First-principles data

Crystal  Space group  Case  measured  Functional  Remark  Result
Ga3AlAs2Sb2  Cm, No. 8  -  -  r²SCAN  -  lowest optical phonon at the zone centre (negative if imaginary) 53.52 cm⁻¹
Cs2FBr  Fm-3m, No. 225  -  -  GGA-PBEsol  -  density 4.697 g/cm³; mean distance to the nearest neighbour 3.473 Å; lattice constant a 8.019 Å; mean distance from the F site to its 8 nearest neighbours 3.473 Å
TaWCSi  R3m  on the lattice of TaNbCSi  -  DFT-LDA  -  density of states within about 0.2 eV of the Fermi level 0.715 states/eV per atom; mean Fermi velocity 4.192 10⁵ m/s
IrBr3  -  sheet  -  r²SCAN  -  lowest optical phonon at the zone centre (negative if imaginary) 80.16 cm⁻¹
In3GaAs4  Pmm2, No. 25  +2% biaxial strain in the (001) plane  unstrained In3GaAs4 (alloy, F-43m): band gap 0.57 eV (13 K, photoluminescence)  GGA-PBEsol  -  calculated band gap 0.00 eV
SnBeSe2  R-3m, No. 166  -  -  PET-OMat-S (machine-learned potential)  -  elastic constant C44 27.58 GPa; Poisson's ratio (Hill average) 0.392; longitudinal speed of sound in a polycrystal 3.775 km/s; transverse speed of sound in a polycrystal 1.590 km/s; elastic Debye temperature 194.8 K
NiAs-type zirconium monotelluride  P63/mmc, No. 194  -  -  DFT-LDA  doubtful  mean Fermi velocity 3.392 10⁵ m/s
CrVO4  P-421m  +2.4% biaxial strain in the (100) plane, other dimensions held  -  GGA-PBE  -  mean distance to the nearest neighbour 1.906 Å; shortest distance from Cr to its first shell of neighbours 1.957 Å; longest distance from Cr to its first shell of neighbours 2.004 Å